{"compound": "Cs2Si2Te5", "space_group": "P213", "method": "r2SCAN+rVV10", "G [GPa]": 5, "tensile modulus [GPa]": 14}
{"compound": "triniobium octaiodide", "space_group": "P3m1", "method": "r2SCAN+D4", "G [GPa]": 14, "tensile modulus [GPa]": 35}
{"compound": "Li2AlBS4", "space_group": "I-4", "method": "r2SCAN meta-GGA", "G [GPa]": 30, "tensile modulus [GPa]": 78}
{"compound": "MnTi2O4", "space_group": "Pnnm", "method": "r2SCAN meta-GGA", "G [GPa]": 56, "tensile modulus [GPa]": 151}
{"compound": "Zn3SiO5", "space_group": "P21", "method": "r2SCAN meta-GGA", "G [GPa]": 38, "tensile modulus [GPa]": 101}
{"compound": "intermetallic Zr2VCo", "space_group": "Pnma", "method": "r2SCAN meta-GGA", "G [GPa]": 27, "tensile modulus [GPa]": 74}
{"compound": "intermetallic SrPd2Zn2", "space_group": "I4/mmm", "method": "r2SCAN meta-GGA", "G [GPa]": 22, "tensile modulus [GPa]": 60}
{"compound": "palladium hydride (Pd4H3)", "space_group": "Cmmm", "method": "DFT (PBEsol)", "G [GPa]": 53, "tensile modulus [GPa]": 145}
{"compound": "Y14Cu2P6S7", "space_group": "R-3m", "method": "r2SCAN meta-GGA", "G [GPa]": 54, "tensile modulus [GPa]": 136}
{"compound": "calcium tantalum nitride (CaTaN2)", "space_group": "R-3m", "method": "DFT (PBEsol)", "G [GPa]": 158, "tensile modulus [GPa]": 380}
{"compound": "nickel oxide (Ni7O8)", "space_group": "Cmmm", "method": "r2SCAN+U", "G [GPa]": 88, "tensile modulus [GPa]": 227}
{"compound": "zirconium titanium oxide (Zr7Ti2O9)", "space_group": "P-62m", "method": "r2SCAN+U", "G [GPa]": 126, "tensile modulus [GPa]": 317}
{"compound": "scandium copper nitride (Sc2CuN)", "space_group": "P4/nmm", "method": "r2SCAN meta-GGA", "G [GPa]": 82, "tensile modulus [GPa]": 204}
{"compound": "Ag2Ti2VO6(PO4)", "space_group": "P21", "method": "r2SCAN+rVV10", "G [GPa]": 27, "tensile modulus [GPa]": 73}
{"compound": "ScHf2TiN4", "space_group": "Cmmm", "method": "DFT (PBEsol)", "G [GPa]": 184, "tensile modulus [GPa]": 449}
{"compound": "K14TlY10Sc5S30", "space_group": "C2/m", "method": "r2SCAN meta-GGA", "G [GPa]": 32, "tensile modulus [GPa]": 78}
{"compound": "intermetallic CoAl3", "space_group": "P63/mmc", "method": "r2SCAN meta-GGA", "G [GPa]": 80, "tensile modulus [GPa]": 202}
{"compound": "Li2GeSe2", "space_group": "P21/m", "method": "r2SCAN+rVV10", "G [GPa]": 11, "tensile modulus [GPa]": 30}
{"compound": "Cs2WO2Cl4", "space_group": "Imm2", "method": "r2SCAN meta-GGA", "G [GPa]": 6, "tensile modulus [GPa]": 16}
{"compound": "moly disilicide", "space_group": "Pnma", "method": "r2SCAN meta-GGA", "G [GPa]": 159, "tensile modulus [GPa]": 379, "measured": "MoSi2 (I4/mmm): Young's modulus = 407 GPa (ceramic, 5% porosity); MoSi2 (tetragonal, I4/mmm): shear modulus = 166.5 GPa (about 96% dense, 6.041 g/cc)"}
{"compound": "C40 titanium disilicide", "method": "r2SCAN meta-GGA", "G [GPa]": 129, "tensile modulus [GPa]": 301, "measured": "TiSi2 (Fddd): shear modulus = 116.9 GPa (single crystal, Hill average of Nakamura's measured elastic constants), Young's modulus = 260 GPa"}
{"compound": "Cd2SnGe2Te3Se2", "space_group": "P3m1", "method": "r2SCAN meta-GGA", "G [GPa]": 16, "tensile modulus [GPa]": 43}
{"compound": "HfPN", "space_group": "P4/nmm", "method": "DFT (PBEsol)", "G [GPa]": 113, "tensile modulus [GPa]": 282}
{"compound": "intermetallic Pd3BeZn2", "space_group": "P4/mmm", "method": "DFT (PBEsol)", "G [GPa]": 73, "tensile modulus [GPa]": 193}
{"compound": "tantalum vanadium oxide (TaV3O10)", "space_group": "Pc", "method": "r2SCAN+U", "G [GPa]": 69, "tensile modulus [GPa]": 175}
{"compound": "CsK2Fe8Te8", "space_group": "Cm", "method": "r2SCAN meta-GGA", "G [GPa]": 13, "tensile modulus [GPa]": 34}
{"compound": "CdI2-type MgI2", "space_group": "P-3m1", "method": "r2SCAN+rVV10", "G [GPa]": 11, "tensile modulus [GPa]": 27}
{"compound": "CdHfN2", "space_group": "R-3m", "method": "r2SCAN meta-GGA", "G [GPa]": 74, "tensile modulus [GPa]": 197}
{"compound": "Sc5Zr2AlC6O2", "space_group": "I4/mmm", "method": "r2SCAN meta-GGA", "G [GPa]": 128, "tensile modulus [GPa]": 314}
{"compound": "Ba5Co2N4", "space_group": "P4/ncc", "method": "r2SCAN meta-GGA", "G [GPa]": 18, "tensile modulus [GPa]": 48}
{"compound": "Sc2NbC3", "space_group": "Immm", "method": "r2SCAN meta-GGA", "G [GPa]": 139, "tensile modulus [GPa]": 341}
{"compound": "FeNbO4", "space_group": "P-421m", "method": "r2SCAN+U", "G [GPa]": 99, "tensile modulus [GPa]": 258}